DFT results

W2Re10C7 (P63/mmc) / r²SCAN / volume 11.3 Å³ per atom
Ga(C2N3)(CN2) (Pnma) / r²SCAN+rVV10 / volume 14.9 Å³ per atom
Cu2MoTe5 (P-1) / r²SCAN+rVV10 / volume 26.5 Å³ per atom
V4As3 (No. 63) / GGA-PBEsol / volume 14.3 Å³ per atom [observed: V4As3 (C2/m): volume = 15.09 Å³/atom (diffraction)]
Ta5Ge (I-4) / r²SCAN / volume 17.9 Å³ per atom
BaCo2NbN3 (P21/m) / HSE / volume 14.1 Å³ per atom
Sc2W3N6 (P63/mmc) / r²SCAN / volume 11.0 Å³ per atom
AgBi2Te4 (C2/m) / r²SCAN+rVV10 / volume 31.8 Å³ per atom
K3BaNb2As4 (Cm) / r²SCAN / volume 31.6 Å³ per atom
Cd4BeO5 (No. 36) / r²SCAN / volume 13.2 Å³ per atom
Nb3Mn3AlSi2 (No. 189) / r²SCAN / volume 15.0 Å³ per atom
Fe2Ti8O19 (No. 12) / r²SCAN+U / volume 10.4 Å³ per atom
Zn3NiTe5 (No. 156) / r²SCAN+rVV10 / volume 26.2 Å³ per atom
Mn2RhGe (P4/mmm) / r²SCAN / volume 14.1 Å³ per atom
SrNiAg (Pnma) / r²SCAN / volume 21.9 Å³ per atom
ZrWSe4 (No. 143) / r²SCAN+rVV10 / volume 24.1 Å³ per atom